Computed values

## tetragonal Na$_2$CsNbO$_4$ in No. 121
HSE06 results
softest optical mode frequency at q = 0 (negative if unstable): 90.52 cm⁻¹

## monoclinic Cd$_4$Zn$_2$Se$_3$STe$_2$ in No. 5
MACE-MPA-0 (machine-learned potential) results
volume per atom: 29 Å^3/atom

## CuAu-ordered InGaP$_2$, [001] axis strained uniaxially by +1%
r2SCAN results
mean transverse strain ε$_{trans}$: -0.329 %

## tetragonal magnesium telluride (MgTe) in No. 129
DD-r²SCANH results
calculated smallest direct gap: 3.115 eV
measured: MgTe (F-43m): band gap = 3.6 eV

## orthorhombic K$_3$F$_2$Br in No. 71, [100] axis strained uniaxially by +4.5%
PBEsol results
static dielectric constant ε$_0$: 6

## BaV2PdO8 in P-3, -1% biaxial strain in the (11-20) plane
r2SCAN results
static dielectric constant ε$_0$: 11

## tetragonal Li$_2$BaAsP in No. 107
PBEsol results
softest optical mode frequency at q = 0 (negative if unstable): 86.83 cm⁻¹

## monoclinic K$_2$NaH$_3$F$_6$ in No. 12
r2SCAN results
largest normal-mode wavenumber at the simulation cell's Brillouin-zone center: 1417 cm⁻¹
energy relative to the composition-weighted average of KHF$_2$ and NaHF$_2$ in their R$\bar{3}$m forms: 4.954 meV/atom

## epsilon-Ti2N in P42/mnm, +1.5% uniaxial strain along [110]
WC results
calculated band-gap energy: 0.0 eV

## monoclinic LaErIr$_2$Al in No. 5
PBEsol results
volume per atom: 21 Å^3/atom

## tetragonal Zr$_4$Ta$_4$HgAu$_3$ in No. 107
r2SCAN results
formation energy from the elements: -0.3 eV atom⁻¹

## KNa2SbSe3S in Cm
PBEsol results
calculated density: 3.667 g/cm^3
average nearest-neighbour interatomic distance: 2.626 Å
a: 8.030 Å
lattice parameter b: 10.87 Å
lattice parameter c: 6.341 Å
angle between the a and c axes of the conventional cell: 128.9 degrees